DFT results

- HfSn2Se6 (R-3), +3.6% uniaxial strain along [11-20]: rVV10 DOS near E$_{F}$ (about ±0.2 eV) 0.361 states/eV per atom, strain-induced change in total energy 6.833 meV atom⁻¹, uniaxial stress (tension positive) 2.181 GPa
- rhombohedral YPdSi$_{2}$ (R$\bar{3}$m): r2SCAN DOS near E$_{F}$ (about ±0.2 eV) 0.327 states/eV per atom, average v$_{F}$ 6.578 10⁵ m/s, unscreened plasma energy averaged over polarisation directions 4.806 eV, intraband plasma energy for polarisation parallel to the basal plane 4.913 eV, Drude plasma energy ħω_p along the c axis 4.583 eV, (ρλ)_avg over directions 15.36 10⁻¹⁶ Ω m²
- tetragonal TiPt$_{4}$Al$_{3}$ (I4/mmm), in the TiRu$_{4}$Al$_{3}$ lattice: PBEsol DOS near E$_{F}$ (about ±0.2 eV) 0.431 states/eV per atom
- monoclinic NaNiO$_{2}$ (P2$_{1}$/c): vdW-DF-C09 DOS near E$_{F}$ (about ±0.2 eV) 0.221 states/eV per atom, spin polarization near the Fermi level 92.45 %, largest local spin magnetic moment μ$_{spin}$ 0.711 Bohr magnetons [measured: NaNiO2 (monoclinic Jahn-Teller distorted layered structure, C2/m): ordered moment 1 μB (powder, for Ni, neutron diffraction)]
- orthorhombic Ni$_{2}$Al (Cmc2$_{1}$): HISS DOS near E$_{F}$ (about ±0.2 eV) 0.305 states/eV per atom
- rhombohedral CaAgZn$_{2}$ (R3m): WC DOS near E$_{F}$ (about ±0.2 eV) 0.464 states/eV per atom, average v$_{F}$ 7.428 10⁵ m/s
- WGe2 (Fddd): PBEsol DOS near E$_{F}$ (about ±0.2 eV) 0.460 states/eV per atom, unscreened plasma energy averaged over polarisation directions 3.999 eV, (ρλ)_avg over directions 15.82 10⁻¹⁶ Ω m²
- tetragonal Ti$_{5}$Ir (P4/mmm): AM05 DOS near E$_{F}$ (about ±0.2 eV) 1.244 states/eV per atom
- cubic IrAl$_{2}$ (Fm$\bar{3}$m): LDA DOS near E$_{F}$ (about ±0.2 eV) 0.416 states/eV per atom, average v$_{F}$ 8.510 10⁵ m/s
- Pd3Zn2Al (Cmmm), on the lattice of Cu3Zn2Al: PBEsol DOS near E$_{F}$ (about ±0.2 eV) 0.370 states/eV per atom
- orthorhombic B$_{5}$N$_{4}$As (Imm2): LDA DOS near E$_{F}$ (about ±0.2 eV) 0.023 states/eV per atom
- ZrSi2-type HfGe$_{2}$, -2% strain applied along the [001] axis: mTASK DOS near E$_{F}$ (about ±0.2 eV) 0.255 states/eV per atom